Calculated properties

Crystal	Space group	Method	Remark	Energy of formation [eV per atom]	measured
InCdCsTe3	#15	PBE+D3	-	-0.59	-
sulvanite NbCu3S4	#215	vdW-DF3-opt2	-	-0.62	-
TaTlS3	#62	DFT (r2SCAN)	-	-0.96	-
T′-CuNd2O4	#139	rev-vdW-DF2	-	-2.74	-
AgZr2	#139	MS2	-	-0.13	-
ErVO4	I41/amd	BLYP	-	-3.21	-
avicennite (Tl2O3)	-	DFT-PBEsol	-	-0.73	formation enthalpy -93.3 kcal/mol (298 K)
CsCl-type CsBr	-	DFT (r2SCAN)	-	-2.03	formation enthalpy -394.6 kJ/mol (298 K)
CsSbS2	P21/c	SCAN	-	-0.84	-
c-BP	-	HSE06+D3	-	-0.54	formation enthalpy -115 kJ/mol, or -0.598 eV per atom (give or take 0.024, from β-rhombohedral boron and white phosphorus, at 298 K, by fluorine combustion calorimetry)
Sn2SrSe4	#43	MS2	it relaxed far from the starting structure	-0.88	-
hexagonal FeGe	#191	r2SCAN+D3	-	-0.01	-
low-temperature GeS2	#43	PBE0	it relaxed far from the starting structure	-0.40	GeS2 (phase not stated): formation enthalpy -0.4332 eV/atom (298 K)
LiIO3	P63	HSE06+D3	-	-0.96	formation enthalpy -503 kJ/mol (298 K)
Nowotny–Juza ZnLiN	-	DFT (r2SCAN)	-	-0.39	formation enthalpy -0.475 eV/atom (powder, high-temperature oxide melt drop solution calorimetry)
GaPd	#198	DFT (r2SCAN)	-	-0.65	formation enthalpy -143.2 kJ/mol, or -0.7421 eV/atom (powder, direct synthesis calorimetry)
Cu3N	#221	DFT-PBEsol	-	0.28	formation enthalpy 17.8 kcal/mol (298 K)
C15 Laves phase Ir2Ce	-	DFT-PBEsol	-	-0.72	-
CeCo3B2	P6/mmm	rVV10	-	-0.45	-
Pb2NbO2(SeO3)2Cl	P21	revPBE+D3	D3 may have made this false	-1.40	-
WB4	P63/mmc	DFT-PBEsol	-	-0.27	-
inverse spinel CuFe2O4	Imma	B3LYP	-	-1.49	CuFe2O4 (phase not stated): formation enthalpy -1.4291 eV/atom (single crystal, 298 K)
full-Heusler VRu2Si	-	optB88-vdW	-	-0.49	-
BaV2O8Se	#62	MS2	-	-2.21	-